Compound	Symmetry	System	Method	Result	experiment
CaSnO3	R-3	-	a calculation of effective masses (r2SCAN on HSE06's structure, without spin-orbit coupling)	hole effective mass in the lightest direction 3.40 m₀; maximum eigenvalue of the hole effective-mass tensor 4.20 m₀; VB1–VB2 splitting at the VBM 0.22 eV; smallest vertical gap to the next band up among states near the conduction band edge 3.27 eV; closest approach in energy of the top valence band to the next lower band around the VBM 0.00 eV	-
tetragonal RbNb4O6	P4/mmm, No. 123	-	r2SCAN, with a core hole	average O 1s core-electron binding energy (CEBE) in the core-hole approach 530.31 eV; maximum O 1s BE difference between sites 1.97 eV	-
orthorhombic MgTiO(PO4)F	Pna21, No. 33	nonmagnetic calculation	r2SCAN	average volume per atom 10.8 Å^3/atom	-
IrGaSi	F-43m	-	PBE	heat of formation -0.38 eV atom⁻¹	-
rhombohedral zirconium nitride iodide	R-3m, No. 166	-	r2SCAN+rVV10	static dielectric constant ε0 12.1	-
tetragonal Tl4PbTe3	I4/mcm, No. 140	-	r2SCAN, of the electrons alone	optical birefringence 0.039; RI 4.374	-
hexagonal ScTaS2	P-6m2, No. 187	-	r2SCAN	average volume per atom 16.4 Å^3/atom	-
trigonal Li2VCl6	P-31m, No. 162	-	r2SCAN	net spin moment 0.11 μB/atom	-
tetragonal potassium tetrabromogallate	I41/a, No. 88	-	r2SCAN+rVV10	net spin moment 0.00 μB/atom	-
Zr5In2C3	R-3m	-	r2SCAN, from the optical spectrum	intraband plasma frequency 3.56 eV	-
hexagonal NaBaLaI3Br3	P-6, No. 174	-	r2SCAN+rVV10	heat of formation -2.04 eV atom⁻¹	-
rhombohedral SrNiF6	R-3m, No. 166	-	r2SCAN+U	average volume per atom 12.1 Å^3/atom	volume 12.02 Å³/atom (diffraction)
rock-salt PbSe	Fm-3m	-	r2SCAN+rVV10	electron band mass 0.17 m₀	electron mass 0.07 m_e (300 K)
O3-NaScO2	-	-	HSE06	calculated Eg 5.86 eV	-
orthorhombic Na2SrHgSb2	Pmc21, No. 26	temperature: 300	r2SCAN+rVV10	lattice thermal conductivity along the most conductive direction at room temperature (BTE, r2SCAN) 0.56 W/(m K); κL (avg., isotopically pure, 300 K, r2SCAN-BTE) 0.46 W/(m K); r2SCAN+vdW average phonon linewidth-to-frequency ratio at room temperature 5.8 %; proportion of κ_lat due to interband phonon tunnelling at room temperature (r2SCAN with vdW interactions) 30 %; Γ_4ph/Γ_total of heat-carrying phonons at room temperature (r2SCAN, BTE) 15 %; thermal-conductivity-weighted median phonon mean free path at room temperature from r2SCAN BTE calculations 9.3 nm	-
K2BaTi2N4	I41/acd	-	PBEsol	calculated Eg^dir 1.77 eV	-
orthorhombic ZnSbAs	Pna21, No. 33	-	r2SCAN+D4 with independent particles and r2SCAN+D4's gap, at long wavelengths	long-wavelength birefringence in the independent-particle approximation 0.018; static refractive index in the independent-particle approximation 3.48	-
WMoS4	P-6m2	-	r2SCAN with spin-orbit coupling	valence-band-edge spin splitting calculated with r²SCAN 0.000 meV; Rashba spin-orbit coupling strength at the top of the valence band in r2SCAN 0.00 eV Å; r2SCAN spin splitting at the conduction band minimum 3 meV; valence-band-edge valley splitting calculated with r²SCAN 0.000 meV	-
orthorhombic UReB2	Pnma, No. 62	-	r2SCAN	net spin moment 0.00 μB/atom	-
NaBiP2S6	Pc	-	r2SCAN+rVV10	heat of formation -0.58 eV atom⁻¹	-
Ra2ScAsO6	Fm-3m	-	G0W0 with spin-orbit coupling	calculated Eg 4.80 eV	-
tetragonal Na2MgSiSe4	I-42m, No. 121	-	r2SCAN+rVV10	net spin moment 0.00 μB/atom	-
rhombohedral MoSi2As2	R3m, No. 160	nonmagnetic calculation	HSE06	calculated Eg^dir 0.88 eV; ρ 5.20 g/cm3	-
orthorhombic MgS2	Pnnm, No. 58	-	r2SCAN+rVV10	calculated Eg 2.27 eV	-
tetragonal RbNbMoO6	P41, No. 76	-	r2SCAN, at 300 K with vibrations	equilibrium volume at room temperature (r2SCAN + phonons) 15.98 Å^3/atom	-
hexagonal Sr2PtCuAs2	P-6m2, No. 187	-	phonons alone in r2SCAN, at 300 K	electron mean free path λ at room temperature (r2SCAN) 7.1 nm	-
monoclinic Li2CeI2Cl4	C2/m, No. 12	-	r2SCAN+rVV10	average volume per atom 29.2 Å^3/atom	-
LaMgNiIn3	Cmcm	-	r2SCAN	transport spin polarisation Pt (negative for minority spin) 0.0 %; lowest Drude plasma frequency in any crystal direction 3.17 eV; highest Drude plasma frequency along any direction 5.33 eV; resistivity scaling figure of merit ρ0 × λ 20.1 10⁻¹⁶ Ω m²; best-axis ρλ product 12.4 10⁻¹⁶ Ω m²; highest ρλ among the transport axes 34.4 10⁻¹⁶ Ω m²	-
hexagonal KPt4Ge	P-6m2, No. 187	-	HSE06+D3	calculated Eg 0.00 eV	-
tetragonal PdPtGa4	P4/mmm, No. 123	-	r2SCAN	average volume per atom 17.4 Å^3/atom	-
trigonal In2PSBr	P3m1, No. 156	-	r2SCAN+rVV10	net spin moment 0.00 μB/atom	-
cubic lithium hexahydridoplatinate(IV)	Fm-3m, No. 225	-	r2SCAN	highest Γ-point phonon frequency without LO–TO splitting 2209 1/cm; min. optical phonon freq. 56 1/cm; vibrational frequency of hydrogen moving in phase with its own copies 1325 1/cm	-